Simulation summary

At the PBE level, ordered Mg$_{0.5}$Hg$_{0.5}$Se (P3m1) shows a calculated min. direct gap of 0.229 eV.
According to r2SCAN, PbAg2O2 (I41/amd) has a calculated min. direct gap of 1.563 eV.
According to LDA, GaAl4Sb5 (R3m) (+1.5% biaxial strain in the (0001) plane) has a calculated min. direct gap of 0.414 eV. In the lab, Al0.8Ga0.2Sb (alloy, F-43m) shows a band gap of 1.49 eV (300 K, cast ingot, p-type 8.6e17 to 2.8e18 cm-3, optical).
According to HSE06@PBE, calcium fluoride (Fm$\bar{3}$m) has a calculated min. direct gap of 9.489 eV. Experiment gives it a smallest direct gap of 12.1 eV (far-UV reflectance).